{"formula": "Sc3Ga2", "sg": "P4/mbm", "case": "no spin", "xc": "r2SCAN meta-GGA", "volume [Å³ per atom]": 20.6, "lab value": "Sc3Ga2 (I4/mcm): volume 20.35 Å³/atom (diffraction)"}
{"formula": "ScVO4", "sg": "Cmcm, No. 63", "xc": "r2SCAN meta-GGA", "volume [Å³ per atom]": 13.0, "lab value": "ScVO4 (I41/amd): volume 11.79 Å³/atom (296 K, diffraction)"}
{"formula": "Sr3AlO4F", "sg": "I4/mcm, No. 140", "xc": "HSE06 hybrid DFT", "volume [Å³ per atom]": 14.2}
{"formula": "B14O", "sg": "R3m, No. 160", "xc": "r2SCAN meta-GGA", "volume [Å³ per atom]": 7.7}
{"formula": "LaAgO3", "sg": "Pnma, No. 62", "xc": "r2SCAN meta-GGA", "volume [Å³ per atom]": 14.2}
{"formula": "YThSi2", "sg": "P2_1/m, No. 11", "xc": "r2SCAN meta-GGA", "volume [Å³ per atom]": 23.1}
{"formula": "Bi2Ir3Te9", "sg": "Cmcm, No. 63", "xc": "r2SCAN meta-GGA", "volume [Å³ per atom]": 29.6}
{"formula": "Cu3S2", "sg": "P-42_1m, No. 113", "xc": "r2SCAN meta-GGA", "volume [Å³ per atom]": 15.3}
{"formula": "ScZr2Ge3", "sg": "Cmcm, No. 63", "xc": "r2SCAN meta-GGA", "volume [Å³ per atom]": 18.9}
{"formula": "La2Cu2O5", "sg": "Cmcm, No. 63", "xc": "r2SCAN+U+rVV10", "volume [Å³ per atom]": 13.0, "lab value": "La2Cu2O5 (Pbam): volume 12.44 Å³/atom (10 K, diffraction)"}
{"formula": "RaCa2La9Cu6N12", "sg": "Amm2", "xc": "r2SCAN meta-GGA", "volume [Å³ per atom]": 17.5}
{"formula": "Mn3GaN", "sg": "Pm-3m, No. 221", "xc": "r2SCAN meta-GGA", "volume [Å³ per atom]": 12.7, "lab value": "volume 11.85 Å³/atom (diffraction)"}
{"formula": "Pa2GeO6", "sg": "P-1, No. 2", "xc": "r2SCAN+rVV10", "volume [Å³ per atom]": 13.9}
{"formula": "Pr2GaIrO6", "sg": "P2_1/c, No. 14", "xc": "r2SCAN meta-GGA", "volume [Å³ per atom]": 12.2}
{"formula": "CsRbNi15In13Sb4", "sg": "R3m, No. 160", "xc": "r2SCAN+rVV10", "volume [Å³ per atom]": 19.3}
{"formula": "BiRhTeO6", "sg": "P-31c, No. 163", "xc": "r2SCAN meta-GGA", "volume [Å³ per atom]": 13.1}
{"formula": "Cs2TcO3F3", "sg": "P6_3mc, No. 186", "xc": "r2SCAN+rVV10", "volume [Å³ per atom]": 18.9}
{"formula": "SrAg4PbBi2Cr16O56", "sg": "I4, No. 79", "xc": "r2SCAN meta-GGA", "volume [Å³ per atom]": 14.5}
{"formula": "IrPdGa2", "sg": "Fm-3m, No. 225", "xc": "r2SCAN meta-GGA", "volume [Å³ per atom]": 14.2}
{"formula": "BaPbSnTeSe2", "sg": "P3m1, No. 156", "xc": "r2SCAN+rVV10", "volume [Å³ per atom]": 32.4}
{"formula": "RuIr2Ge7", "sg": "I4/mmm", "xc": "r2SCAN meta-GGA", "volume [Å³ per atom]": 16.4}
{"formula": "Cs6As2Se7", "sg": "P2_1/m, No. 11", "xc": "HSE06+D3", "volume [Å³ per atom]": 37.2}
{"formula": "WMoB4", "sg": "P-6m2", "case": "no spin", "xc": "r2SCAN meta-GGA", "volume [Å³ per atom]": 9.5}
{"formula": "KScTe2", "sg": "P63/mmc", "xc": "r2SCAN meta-GGA", "volume [Å³ per atom]": 32.7}
{"formula": "ScGaAl2S6", "sg": "R3m, No. 160", "xc": "HSE06+D3", "volume [Å³ per atom]": 19.5}
{"formula": "Li4Rh4Pd8Ge3Si3", "sg": "C2/m, No. 12", "xc": "r2SCAN+rVV10", "volume [Å³ per atom]": 13.5}
{"formula": "KThIr3Si2B", "sg": "P4/nmm", "xc": "r2SCAN+rVV10", "volume [Å³ per atom]": 20.8}
{"formula": "CoTeSe", "sg": "Pbca, No. 61", "xc": "r2SCAN meta-GGA", "volume [Å³ per atom]": 19.7}
{"formula": "GaAlSe3", "sg": "I4_1/amd, No. 141", "xc": "r2SCAN+rVV10", "volume [Å³ per atom]": 24.9}
{"formula": "BPH", "sg": "P-3m1, No. 164", "xc": "r2SCAN meta-GGA", "volume [Å³ per atom]": 11.9}
{"formula": "La4C9", "sg": "R3c, No. 161", "xc": "r2SCAN meta-GGA", "volume [Å³ per atom]": 15.7}
{"formula": "Ag2BeSnS4", "sg": "I-4, No. 82", "xc": "r2SCAN meta-GGA", "volume [Å³ per atom]": 21.2}